Calculated properties

At the DFT-PBEsol level, Ba4OS3 (space group P-43m) shows a bulk modulus K of 35 GPa.
According to MACE-MPA-0 (machine-learned potential), FeGe4NiY2 (space group Amm2) has a bulk modulus K of 92 GPa.
At the DFT-PBEsol level, CuF3Fr (space group I4/mcm) shows a bulk modulus K of 33 GPa.
According to MACE-MPA-0 (machine-learned potential), HgZn2Te3 (space group Imm2) has a bulk modulus K of 40 GPa.
According to PET-OMat-S (machine-learned potential), AlFe2Hf2InIrRh (space group I212121) has a bulk modulus K of 175 GPa.
At the rev-vdW-DF2 level, MoS8Ta2W (space group P-6m2) shows a bulk modulus K of 57 GPa.
According to SevenNet-l3i5 (machine-learned potential), Ga2Ir (space group P-62m) has a bulk modulus K of 157 GPa.
At the PBEsol+D3(BJ) level, Ca3ClI2P (space group P4/mmm) shows a bulk modulus K of 40 GPa.
At the rigid-ion Morse (force field) level, Al4Zr3O12 (space group R-3) shows a bulk modulus K of 257 GPa.
According to DFT-PBEsol, CaCoNi2Ga4 (space group R-3m) has a bulk modulus K of 91 GPa.
At the DFT-PBEsol level, AlBiNi2Ti2 (space group I-42d) shows a bulk modulus K of 129 GPa.
According to DFT-PBEsol, C3N6Sc2 (space group R32) has a bulk modulus K of 96 GPa.
According to DFT (r2SCAN), Sc5Se4Si (space group I4/m) has a bulk modulus K of 83 GPa.
At the PET-OMAD-S (machine-learned potential) level, AsSc3Te2 (space group C2/c) shows a bulk modulus K of 74 GPa.
At the DFT-PBEsol level, HgP2 (space group Cm) (remark: doubtful: it relaxed to a cell whose proportions differ from the given one's by over 8%) shows a bulk modulus K of 32 GPa.
According to MACE-MPA-0 (machine-learned potential), O3TiY (space group R3c) has a bulk modulus K of 150 GPa. When O3TiY (orthorhombic perovskite (GdFeO3 type), Pnma) is measured, the bulk modulus is 163 GPa (295 K, synchrotron powder XRD in diamond-anvil cell).
According to MACE-MPA-0+D3(BJ) (machine-learned potential), Al2In2Se3Te (space group Pm) has a bulk modulus K of 20 GPa.
At the MACE-MPA-0 (machine-learned potential) level, BaO3Sn2 (space group Cmcm) shows a bulk modulus K of 34 GPa.
At the EAM (force field) level, Ag5AlPd (space group P1) shows a bulk modulus K of 109 GPa.
At the MACE-MPA-0+D3(BJ) (machine-learned potential) level, GeInS3 (space group C2/m) shows a bulk modulus K of 34 GPa.
According to PET-OMAD-S (machine-learned potential), CuGeZr (space group I4/mmm) has a bulk modulus K of 133 GPa.
According to DFT (r2SCAN), Ni2Se3Sn (space group P-3m1) has a bulk modulus K of 63 GPa.
At the hybrid DFT (HSE06) level, ordered SrSe0.75Te0.25 (space group I4/mmm) shows a bulk modulus K of 41 GPa.
At the EAM (force field) level, WMoPt4 (space group P4/mmm) shows a bulk modulus K of 198 GPa.